First-principles data

The point defect Si(Ag) (q = 0) in Ag1 Ba1 Mg2 Si1 (space group No. 107) (25-atom cell, from the pure elements) was studied in MACE-MPA-0 (machine-learned potential), where its defect formation energy equals -0.15 eV.
Within SevenNet-l3i5 (machine-learned potential), Ag2SbF8 (space group C2/m) is found to have a lowest optical phonon at the zone centre (negative if imaginary) of 32.37 cm⁻¹.
The point defect V(Mg) (q = 0) (next to 12 Mg) in Ca1 Hf1 Mg14 (space group No. 187) (32-atom cell) was studied in DFT (PBEsol), where its density of states within about 0.4 eV of the Fermi level equals 0.575 states/eV per atom.
The (101̄1) surface of potassium trifluorostannate(II) (space group No. 148) (16.0 Å film) was studied in r2SCAN meta-GGA, where its electron affinity equals 1.11 eV.
The point defect v(Se) (q = 0) (next to 2 Cr and 1 V) in Cr2 Ga1 Se8 V2 (space group No. 44) (26-atom cell) was studied in DFT (PBEsol), where its density of states within about 0.4 eV of the Fermi level equals 0.515 states/eV per atom, its spin polarisation near the Fermi level equals -12.42 %, its net spin moment of the cell equals 11.99 μB and its largest spin moment on one atom equals 2.863 μB.
Co3 Mg1 Ru1 Zr3 (space group No. 8) was studied in r2SCAN meta-GGA, where its volume equals 15.9 Å³/atom.
Within r²SCAN+SOC, the (110) surface of V3 W5 (space group No. 123) (8.7 Å film) (remark: doubtful: it includes the strain energy of another functional's geometry) is found to have a surface energy of 3.29 J/m2.
In1 Pd3 (space group No. 221) was studied in optPBE-vdW, where its density of states within about 0.4 eV of the Fermi level equals 0.784 states/eV per atom.
Within evGW0@r²SCAN, sinoite (disilicon dinitride oxide) is found to have a theoretical widest gap near the Fermi level of 7.539 eV and a theoretical gap between filled and empty levels of 7.539 eV.
Within r²SCAN+D4, the point defect Zn(Se) (q = 0) (site 2 of 3) in ordered ZnS₀.₅Se₀.₅ (space group No. 1) (36-atom cell) (remark: doubtful) is found to have a net spin moment of the cell of 2 μB.
The (110) surface of Ca1 O8 Ti2 W1 (space group No. 12) (14.1 Å film) was studied in DFT (PBEsol), where its surface energy equals 0.94 J/m2.
FeCu2Al4 (space group R-3m) was studied in DFT (PBEsol), where its density of states within about 0.2 eV of the Fermi level equals 0.352 states/eV per atom.
The (112̄0) surface of ordered YCuGe₀.₅Sn₀.₅ (space group No. 156) (6.5 Å film) was studied in HSE06 hybrid DFT, where its theoretical band gap equals 0.00 eV.
Within r2SCAN meta-GGA, the point defect Bi(Y) in yttrium tetraboride (space group No. 127) (1 in 8) is found to have a density of states within about 0.4 eV of the Fermi level of 0.106 states/eV per atom.
Within HSE06+D3(BJ), the (001) surface of copper diphosphide (space group No. 14) (3.4 Å film) (remark: doubtful) is found to have a work function of 5.45 eV.
Within rVV10, aluminum selenide (space group No. 156) is found to have an energy of formation of -0.81 eV/atom. When Al2Se3 (Cc) is measured, the formation enthalpy is -566.8 kJ/mol (powder, 298 K, tabulated standard enthalpy of formation).
Au4 Ca1 Pd2 (space group No. 139) was studied in DFT (PBEsol), where its bulk modulus equals 136 GPa.
The point defect Bi(Ca) (site 3 of 3) in calcium metagermanate wollastonite (1 in 6) was studied in HSE06 hybrid DFT (remark: doubtful: it includes the strain energy of another functional's geometry), where its substitution energy equals 7.06 eV.
The point defect Li(Au) (next to 2 Au and 10 Ni) in Au3 Ni13 (space group No. 38) (1 in 6) was studied in DFT-LDA, where its density of states within about 0.4 eV of the Fermi level equals 1.503 states/eV per atom, its net spin moment of the cell equals 14.49 μB and its largest spin moment on one atom equals 0.634 μB.
The (101) surface of Sc3Ru2Pt (space group P4/mmm) (12.2 Å film) was studied in MACE-MPA-0 (machine-learned potential), where its surface energy equals 2.03 J/m2.
Within PBEsol+DMFT, the point defect Zr(Sc) in Al8 Ni1 Sc2 (space group No. 123) (1 in 8) is found to have a largest lasting moment of a d shell in the paramagnet of 0.023 μB and a largest instantaneous moment of a d shell of 0.946 μB.
In1 Nb8 (space group No. 139) was studied in r²SCAN+rVV10, where its volume equals 18.3 Å³/atom.
A neutral Hf vacancy (next to 2 C and 1 N) in Hf8C3N2 (space group C2/m) (26-atom cell, from the pure elements) was studied in r2SCAN meta-GGA, where its defect formation energy equals 3.67 eV.
Within SevenNet-0 (machine-learned potential), ordered CsRbTe₀.₇₅Se₀.₂₅ (space group No. 107) is found to have an energy of formation of -1.06 eV/atom.